Simulation summary

GaPd3Li4 [Immm] by r2SCAN → mean atomic volume 13.8 Å^3/atom
Sc4BiSe3 [Pmmm] by PBEsol → mean atomic volume 21.3 Å^3/atom
Ta32MgCa7O88 [P312], ISPIN = 1 by r2SCAN → mean atomic volume 12.8 Å^3/atom
Tl8PbSnTe6 [I4/m] by r2SCAN+rVV10 → mean atomic volume 32.0 Å^3/atom
YbSr11Ba24O36 [Pmmm], ISPIN = 1 by r2SCAN0 → mean atomic volume 19.6 Å^3/atom
Zr6Y30PN35 [Cm], ISPIN = 1 by r2SCAN → mean atomic volume 14.3 Å^3/atom
Pt5RbGe2 [P4/mmm] by PBEsol → mean atomic volume 20.8 Å^3/atom
Sn2BaP2 [R-3m] by r2SCAN+rVV10 → mean atomic volume 27.4 Å^3/atom
CaYMg6 [Amm2] by r2SCAN → mean atomic volume 25.9 Å^3/atom
Hf2AlSi2 [Immm] by r2SCAN+rVV10 → mean atomic volume 16.5 Å^3/atom
CdCuAgSiTe4 [I-4] by r2SCAN+rVV10 → mean atomic volume 29.2 Å^3/atom
tetragonal SnSrO3 by r2SCAN → mean atomic volume 13.2 Å^3/atom; vs lab value: SnSrO3 (Pnma): volume = 13.13 Å³/atom (diffraction)
SnGa4Sb2Te [I-42m] by HSE06+D3 → mean atomic volume 28.1 Å^3/atom
Zr2Sc6N [P-3m1] by r2SCAN → mean atomic volume 21.7 Å^3/atom
GaBe2CuS4 [I-4] by r2SCAN+rVV10 → mean atomic volume 16.2 Å^3/atom
hexagonal Sb2Te [P-3m1] by r2SCAN+rVV10 → mean atomic volume 31.9 Å^3/atom
AgPd2Se3 [P-3m1] by r2SCAN → mean atomic volume 20.5 Å^3/atom
V5CAs3 [P6_3/mcm] by PBEsol → mean atomic volume 12.4 Å^3/atom
CuSc3N [Imma] by r2SCAN → mean atomic volume 16.3 Å^3/atom
LuPr7Cs24O24 [Cm] by r2SCAN0 → mean atomic volume 28.1 Å^3/atom
Zr3YN4 [Cmmm] by r2SCAN → mean atomic volume 12.6 Å^3/atom
LiKO [I4/mmm] by r2SCAN+rVV10 → mean atomic volume 19.4 Å^3/atom
Ti4O [Pmmm] by r2SCAN → mean atomic volume 14.1 Å^3/atom
Th2Dy [P-3m1] by r2SCAN+D4 → mean atomic volume 31.7 Å^3/atom
AlRh4Si3 [R3] by r2SCAN → mean atomic volume 13.1 Å^3/atom
Cd32O32F [R-3m], ISPIN = 1 by r2SCAN → mean atomic volume 13.1 Å^3/atom
CdAsP [Pna2_1] by HSEsol → mean atomic volume 24.5 Å^3/atom
Th3Pd2Cu [P21/m] by r2SCAN → mean atomic volume 23.9 Å^3/atom
UPr3O7 [Cmcm] by HSE06 → mean atomic volume 15.8 Å^3/atom
famatinite-type In0.25Ga0.75P by r2SCAN → mean atomic volume 21.5 Å^3/atom
Y2La2O [P4/mmm] by r2SCAN+rVV10 → mean atomic volume 26.5 Å^3/atom
NiTa2O6 [P42/mnm] by r2SCAN+U → mean atomic volume 11.3 Å^3/atom; vs lab value: volume = 11.33 Å³/atom (diffraction)